DFT results

Task: estimate the SevenNet-0 (machine-learned potential) result for rhombohedral VPd2Au [R-3m] (remark: without LO-TO splitting).
Answer: top optical phonon 252 cm-1

Q: What does DFT-PBEsol give for trigonal VWMn4 [P-3m1] (remark: without LO-TO splitting)?
A: The top optical phonon is 354 cm-1.

Task: estimate the AM05 result for rhombohedral CuCAsS [R3m] (remark: without LO-TO splitting).
Answer: top optical phonon 1308 cm-1

Q: What does DFT-PBEsol give for rhombohedral ordered Hg0.4Zn0.6S [R3m] (remark: without LO-TO splitting)?
A: The top optical phonon is 335 cm-1.

Q: What does SevenNet-0 (machine-learned potential) give for rhombohedral W2GaC [R-3m] (remark: doubtful: it relaxed to a cell whose proportions differ from the given one's by over 8%; without LO-TO splitting)?
A: The top optical phonon is 610 cm-1.

Task: estimate the PET-OMAD-S (machine-learned potential) result for Sb5Se4 [I4/m] (remark: without LO-TO splitting).
Answer: top optical phonon 215 cm-1

Task: estimate the PET-OMat-S (machine-learned potential) result for Pb4MgSe3Te2 [R-3m] (remark: without LO-TO splitting).
Answer: top optical phonon 215 cm-1

Task: estimate the PET-OMat-S+D3(BJ) (machine-learned potential) result for Fe4Si3Ge3 [C222] (remark: without LO-TO splitting).
Answer: top optical phonon 449 cm-1

Task: estimate the PET-MAD-S 1.6 (machine-learned potential) result for tetragonal Fr2PtH4 [I4/mmm] (remark: without LO-TO splitting).
Answer: top optical phonon 2076 cm-1

Task: estimate the GFN1-xTB (tight binding) result for monoclinic Ge [C2/m] (remark: without LO-TO splitting).
Answer: top optical phonon 246 cm-1
Experiment gives Ge (diamond cubic, Fd-3m) a highest zone-centre phonon of 300.5 cm⁻¹ (300 K, micro-Raman spectroscopy).

Q: What does PET-OMat-S (machine-learned potential) give for cubic Cr6InSi [Pm-3] (remark: without LO-TO splitting)?
A: The top optical phonon is 371 cm-1.

Q: What does DFT-PBEsol give for cubic Hf3AuN [Pm-3m] (remark: without LO-TO splitting)?
A: The top optical phonon is 605 cm-1.

Q: What does PET-MAD-S 1.6+D3(BJ) (machine-learned potential) give for orthorhombic MgHg2Te3 [Cmc2_1] (remark: without LO-TO splitting)?
A: The top optical phonon is 261 cm-1.

Task: estimate the GFN1-xTB (tight binding) result for orthorhombic CaCdTi4O8 [Amm2] (remark: without LO-TO splitting).
Answer: top optical phonon 642 cm-1

Task: estimate the SevenNet-l3i5 (machine-learned potential) result for tetragonal Mn3Co4Ge [P4/mmm] (remark: doubtful: it relaxed to a cell whose proportions differ from the given one's by over 8%; without LO-TO splitting).
Answer: top optical phonon 269 cm-1

Task: estimate the PET-MAD-S 1.6+D3(BJ) (machine-learned potential) result for triclinic C11H15CuCl2N2O2 [P1] (1 GPa) (remark: without LO-TO splitting).
Answer: top optical phonon 3499 cm-1